r²SCAN+D3(BJ) run on V2HfCaO8 in I-4m2 finished: calculated min. direct gap = 2.990 eV
DFT (r2SCAN) run on RhYLaGe in Amm2 finished: density of states N(E) averaged over approximately EF ± 0.2 eV = 0.633 states/eV per atom, average electron speed at the Fermi level = 3.189 10⁵ m/s, orientationally averaged unscreened plasma frequency = 2.796 eV, directionally averaged resistivity–mean free path product = 22.72 10⁻¹⁶ Ω m²
DFT-LDA run on ordered In0.5Al1.5NAs in P3m1, using the GaAl3N2As2 cell parameters finished: calculated band gap Eg = 0.00 eV
hybrid DFT (HSE06) run on YMgNO in Pmc21 finished: mass density = 4.160 g/cc, mean nearest-neighbor separation = 2.081 Å, cell parameter a = 3.873 Å, b lattice parameter = 6.161 Å, c-axis lattice parameter = 4.793 Å, average distance from the Y site to its 4 nearest neighbors = 2.252 Å
DFT (PBEsol) run on CuKO in I4/mmm, +1.5% isotropic strain within the (001) plane finished: E_strained − E_unstrained = 2.073 meV per atom, direction-averaged in-plane stress σip (positive for tension) = 1.108 GPa
DFT (r2SCAN) run on Ti3NbAl4 in Pm finished: volume per atom = 16.2 A^3/atom
optPBE-vdW run on niobium diarsenide in C2/m, +0.5% isotropic strain within the (001) plane (remark: without LO-TO splitting) finished: highest Γ-point phonon frequency = 272 cm-1; vs expt.: unstrained NbAs2 (monoclinic, C2/m): highest zone-centre phonon 300 cm⁻¹ (single crystal, 10 K, polarized Raman scattering)
DFT (r2SCAN) run on ZnTi6Sb2 in P-62m finished: formation energy = -0.43 eV atom⁻¹
DFT (r2SCAN) run on Sn2ZrSiO8 in Cmm2 finished: B0 = 229 GPa
r²SCAN+D3(BJ) run on ordered In0.5Ga0.5Se in P3m1 finished: volume per atom = 26.9 A^3/atom
MACE-MPA-0 (machine-learned potential) run on TlLi2AsS4 in I-42m finished: formation energy = -0.64 eV atom⁻¹
DFT (PBEsol) run on Pb3SSe2 in C2/c finished: lowest q = 0 optical phonon frequency ν_opt (minus sign if imaginary) = 34.92 cm-1
DFT (r2SCAN) run on HfSSe in P3m1, +1% isotropic strain within the (0001) plane finished: calculated min. direct gap = 1.431 eV
DFT (PBEsol) run on MgGeP2O8 in C2/m, -2% strain applied along the [001] axis finished: volume per atom = 10.4 A^3/atom
DFT (PBEsol) run on Y2NiZnSi2 in Pmm2 finished: room-temperature resistivity = 37.0 μΩ cm
SCAN+rVV10 run on Cu2PrB2 in Fmmm finished: magnetic moment per atom = 0.38 μ_B/atom
DFT (r2SCAN) run on BiSr2SbO6 in R-3, pressure: 4 GPa (remark: without LO-TO splitting) finished: highest Γ-point phonon frequency = 710 cm-1
DFT (PBEsol) run on ZnAuCe2Si2 in P-6m2 finished: spin polarisation of the electronic states near the Fermi level = 47.56 %, highest spin moment of any atom = 0.505 μB
AM05 run on NbTa2CN2 in Ama2 finished: density of states N(E) averaged over approximately EF ± 0.4 eV = 0.241 states/eV per atom
DFT (PBEsol) run on NiPtW in I4mm finished: formation energy = -0.17 eV atom⁻¹
PET-OMAD-S (machine-learned potential) run on ordered Mg2Sn0.25Ge0.75 in Pm-3m finished: formation energy = -0.26 eV atom⁻¹
DFT (r2SCAN) run on PtCs2Cl2Br2 in Pmm2 finished: calculated min. direct gap = 2.187 eV
r²SCAN-L run on Cu3AsSe2S2 in Cmm2 finished: volume per atom = 20.1 A^3/atom
hybrid DFT (HSE06) run on SrZnGaN in P4/nmm (remark: doubtful: it includes the strain energy of another functional's geometry) finished: formation energy = -0.38 eV atom⁻¹
DD-r²SCANH run on CdLi2SiSe2STe in Cm, (001) biaxial strain, ε∥ = +2.4%, ε⊥ = 0 finished: calculated min. direct gap = 3.089 eV
DFT (r2SCAN) run on HgS in Pmmn finished: volume per atom = 28.5 A^3/atom; vs expt.: HgS (F-43m): volume 25.05 Å³/atom (diffraction)
PET-OMat-S (machine-learned potential) run on Rh2FeNb3 in P4/mmm finished: formation energy = -0.25 eV atom⁻¹
DFT-LDA run on Sn3IrLa in I4mm finished: density of states N(E) averaged over approximately EF ± 0.2 eV = 0.349 states/eV per atom
hybrid DFT (HSE06) run on AuLiAt2 in P3m1 finished: cell parameter a = 4.735 Å, c-axis lattice parameter = 7.574 Å, mass density = 7.046 g/cc, mean nearest-neighbor separation = 2.867 Å, average distance between Au and its 4 nearest neighbours = 2.893 Å
revTPSS run on Sn2C3 in I-4m2 finished: calculated band gap Eg = 0.00 eV
DFT-LDA run on SnCd2Cs2Te4 in C2/m, -3% strain along the [100] axis, no transverse cell relaxation finished: calculated band gap Eg = 0.92 eV
DFT (PBEsol) run on MgCdZn2O4 in I-42m finished: single-crystal elastic constant C13 = 116.5 GPa, single-crystal elastic constant C33 = 141.7 GPa, single-crystal elastic constant C44 = 51.55 GPa, ν (Hill average) = 0.382, longitudinal wave velocity of the polycrystalline aggregate = 5.644 km s⁻¹, transverse sound velocity vt of the polycrystalline aggregate = 2.469 km s⁻¹